First-principles data

formula	space group	case	theory	remark	result	observed
CaZrN2	R-3m	in the SrZrN2 lattice	PBEsol	-	calculated smallest direct gap 1.081 eV	-
Na2CdGeSe3Te	Cm	-	PBEsol	-	volume 27.5 Å³ per atom	-
Cu2GeSTe2	Imm2	under +2.25% shear between [100] and [010]	PBEsol	-	density of states within about 0.2 eV of the Fermi level 0.263 states/eV per atom; energy relative to the unstrained cell 0.670 meV/atom; shear stress 0.409 GPa	-
CsLiSe	Cmcm	-	PBEsol	-	energy of formation -1.01 eV per atom	-
YPd2Pb2	I4/mmm	-	PBEsol	without LO-TO splitting	top optical phonon 177 cm⁻¹	-
MgAg2SnS4	P-42m	-	SOGGA	-	energy of formation -0.50 eV per atom	-
Y3CoZn2	P4/mmm	at 3 GPa	optPBE-vdW	-	spin polarisation near the Fermi level -10.53 %; largest spin moment on one atom 0.797 μB; magnetocrystalline anisotropy (positive for an easy axis) 0.004 meV/atom; magnetocrystalline anisotropy per volume (positive for an easy axis) 0.034 MJ/m³; orbital moment of the most magnetic element 0.055 μB	-
gallium(II) sulfide (GaS)	Cmcm	-	rev-vdW-DF2	doubtful	mean electron mass 0.19 electron masses	-
Lu6PdIn2	P-62m	in the Y6PdIn2 lattice	mTASK	-	density of states within about 0.2 eV of the Fermi level 0.795 states/eV per atom	-
Au2Co2TeO6	C2/m	on the lattice of Ag2Co2TeO6	LDA+U	-	net moment 0.55 μB per atom	-
Zn2HgTe3	P1	under uniaxial strain of +2.4% in the [001] direction	PBEsol	doubtful: the gap is so narrow that the bands may be crossed or inverted	calculated smallest direct gap 0.363 eV	-
TiMnTe4	P-3m1	-	HSE12s	-	net moment 0.55 μB per atom	-
CoBi2O6	P-31m	-	optPBE-vdW	-	net moment 0.35 μB per atom	-
AgNCO	P21/m	3 GPa	rev-vdW-DF2	doubtful	hole mass (harmonic mean over directions) 1.194 m_e	-
silica (SiO2)	I41/amd	uniaxially strained by +1% along [100], zero transverse strain	BKS (force field)	-	energy relative to the unstrained cell 1.121 meV/atom; uniaxial stress, positive in tension 1.755 GPa	-
Pb4Mg2Se5Te	P-3m1	-	r2SCAN	-	volume 27.4 Å³ per atom	-
cubic K2TeBr6	Fm-3m	-3% uniaxial strain along [001], other dimensions held	DD-PBE0	-	calculated smallest direct gap 3.606 eV	-
Pd4AgAu2	C2	ordered variant in C2	PBEsol	-	volume 15.5 Å³ per atom	-
Cd5Sn3	P4/mmm	-	HSE06	doubtful: it relaxed to a cell whose proportions differ from the given one's by over 8%	calculated band gap 0.00 eV	-
CrIr3	P63/mmc	+2.25% uniaxial strain along [0001]	PBEsol	-	net moment 0.15 μB per atom	-
niobium trisulfide-I	-	+0.8% (001) biaxial strain	r2SCAN+D3(BJ)	-	energy relative to the unstrained cell 1.152 meV/atom; mean in-plane stress, positive in tension 1.365 GPa	-
Ba4RhAg3	R-3m	-	PBEsol	without LO-TO splitting	top optical phonon 100 cm⁻¹	-
TaSn3S8	P-3m1	-	r2SCAN+D3(BJ)	-	energy of formation -0.72 eV per atom	-
V3Ag	Pm-3m	5 GPa	PBEsol	-	density of states within about 0.2 eV of the Fermi level 1.597 states/eV per atom; mean Fermi velocity 2.499 10⁵ m/s	-
Rh3NiAl6	Amm2	12 GPa	HSE06	-	volume 12.6 Å³ per atom	-
MgPb3S4	C2/m	-	PET-OMat-S (machine-learned potential)	-	volume 24.8 Å³ per atom	-
Ba3Ag2Sb4	C2/m	-	SCAN+rVV10	-	calculated band gap 0.00 eV	-
SrNiCoSn2	P4/nmm	+0.5% (001) biaxial strain	CHGNet 0.3.0 (machine-learned potential)	-	energy relative to the unstrained cell 0.201 meV/atom; mean in-plane stress, positive in tension 0.324 GPa	-
monoclinic CaGe2O5	-	4 GPa	PBEsol	-	volume 11.1 Å³ per atom	CaGe2O5 (P1) at ambient pressure: volume = 11.28 Å³/atom (diffraction)
VFeCoGa	F-43m	-0.8% uniaxial strain along [001]	PBEsol	-	density 8.614 g/cm³; mean distance to the nearest neighbour 2.452 Å; shortest distance from V to its first shell of neighbours 2.452 Å; longest distance from V to its first shell of neighbours 2.452 Å; mean transverse strain 0.359 %	-
MgZrZn	P4/nmm	under +3% shear between [100] and [001]	HSE06	-	calculated band gap 0.00 eV	-
TlNiAlF6	P312	+3.6% (0001) biaxial strain	WC	doubtful	mean electron mass 5.47 electron masses	-